DFT results

orthorhombic PbTeSe3 (Pnma) by r²SCAN+rVV10 => net spin moment 0.00 Bohr magnetons per atom
monoclinic Ca2GaSbO6 (P21/c) by DFT-r2SCAN => B0 174 GPa
Ruddlesden-Popper distrontium titanate (I4/mmm) by r²SCAN (on a learned potential's structures, which DFT didn't relax again where its forces were small, with any size correction from that potential's own relaxations) (remark: here with no correction for the supercell's size) => interstitial Cu migration barrier along the lowest-energy path 0.45 eV
triclinic lead rhodium tin telluride (Pb8RhSn7Te16) (P1) by r²SCAN+rVV10 => calculated density 7.38 g/cm^3, ΔE vs. competing phases 79 meV per atom, atomization energy per atom 3.30 eV/atom, electronic DOS g(EF) 0.04 per eV per atom
hexagonal cerium platinum boride (CePt2B) (P6222) by DFT-r2SCAN (remark: the magnetic order is undecided) => net spin moment 0.25 Bohr magnetons per atom
triclinic SrCaYBiO6 (P-1), (1-12)-oriented surface by DFT-r2SCAN => surface energy 1.18 J m⁻²
tetragonal hafnium titanium antimonide (HfTi3Sb2) (I4mm) by DFT-r2SCAN => cell volume per atom 19.6 Å³/atom
PrLuSe3 (Pnma) by derived from a search for surface states (r²SCAN+rVV10) (remark: may differ on a face or cut of like energy; 4f levels left out) => surface band gap as a percentage of the bulk gap at the semi-local level 91 %
monoclinic Zr2Sb2H (C2/m), (001)-oriented surface by r²SCAN+rVV10 => electron work function 4.09 eV
defect chalcopyrite ZnGa2Te4 (I-4) by DFT-r2SCAN => B0 35 GPa; vs experiment: ZnGa2Te4 (alloy, I-42m): bulk modulus 39.8 GPa (295 K, diamond-anvil X-ray diffraction to 12.1 GPa)
tetragonal Ti-Fe-Be compound Ti3Fe2Be (P4/mmm) by DFT-r2SCAN => calculated E_gap 0.00 eV
AcAl3 (P63/mmc) by DFT-r2SCAN => calculated E_gap 0.00 eV
rhombohedral Sc3SbSe2 (R-3m) by DFT-r2SCAN => B0 79 GPa
CaIrCu (Imma), (001) surface by DFT-r2SCAN => electron work function 3.17 eV
triclinic barium cobalt gallium oxide (Ba16Co15GaO48) (P-1) by r²SCAN+U => net spin moment 0.05 Bohr magnetons per atom
tetragonal zirconium titanium oxide (Zr3TiO8) (I-42m), (001)-oriented surface by DFT-r2SCAN => r2SCAN-calculated energy of nondissociative adsorption of H2 -0.09 eV
monoclinic Sc2GeTe4 (C2/m) by DFT-r2SCAN => B0 37 GPa
monoclinic potassium magnesium hafnium oxide (K2MgHfO4) (P2/m) by DFT-r2SCAN => shear modulus 64 GPa, E 160 GPa
tetragonal NaGeBO4 (I-4) by DFT-HSE06 => net spin moment 0.00 Bohr magnetons per atom
orthorhombic thulium palladium germanide (Tm3Pd4Ge4) (Immm) by DFT-r2SCAN => E_f -0.95 eV/atom
Ba8Sb4H2O (I4/mmm) by r²SCAN+rVV10 => E_f -1.44 eV/atom
Rb3NbTe2Se2 (Fmm2), (001) surface by r²SCAN+rVV10 (remark: may be polar) => surface energy 0.33 J m⁻²
cubic Gd-Os compound Gd2Os (Fm-3m) by r²SCAN+rVV10 => maximum magnetic moment on an individual atom 7.11 μB, magnetization 0.00 T, unsigned degree of spin polarisation at EF 0.00 %, energy of the lowest non-ferromagnetic order relative to the ferromagnetic state -5 meV per magnetic atom
Na2RuONBr5 (Pnma) by G0W0 from r²SCAN (with r²SCAN's spin-orbit coupling added) => calculated smallest direct gap from G0W0 with spin-orbit coupling 3.67 eV, smallest vertical gap minus band gap by single-shot GW including spin-orbit effects 0.02 eV
tetragonal magnesium zinc telluride (MgZn3Te4) (I-42m) by HSE06+D3 => calculated E_gap 2.59 eV; vs experiment: MgZn3Te4 (alloy, F-43m): band gap 2.4 eV (UV-vis-NIR transmittance)
orthorhombic hafnium manganese silicide (HfMnSi2) (Pbam), (010)-oriented surface by DFT-r2SCAN => surface energy 2.11 J m⁻²
MgCd2ZnS4 (I-42m) by r²SCAN+rVV10 => shear modulus 20 GPa, E 56 GPa
orthorhombic zinc tin oxide (ZnSn2O5) (Cmcm) by r²SCANh => net spin moment 0.00 Bohr magnetons per atom
BaPt4GaGe (Cmmm) by r²SCAN+rVV10 => E_f -0.68 eV/atom
orthorhombic neodymium orthochromite (Pnma) by r²SCAN+U+rVV10 => smallest principal effective mass of holes 3.64 m_e, effective hole mass mh* along the direction of largest mass 4.45 m_e, depth of the highest opposite-spin valence state below the valence band maximum 0.00 eV, separation ΔE between the top valence band and the next lower band at the hole band edge 0.00 eV
perovskite calcium iridate, (010)-oriented surface by DFT-r2SCAN (remark: on the O side of (010), next to Ir and O) => r2SCAN H2* dissociation barrier 0.53 eV, r2SCAN energy of H2 fragments coadsorbed on neighboring sites -1.79 eV, transition-state (TS) energy for H2 splitting at the r2SCAN level -0.12 eV
orthorhombic Mg2ZnSe2S (Cmc21) by r²SCAN+U, scaled to measurement => Mn²⁺ emission energy (r2SCAN+U) 2.29 eV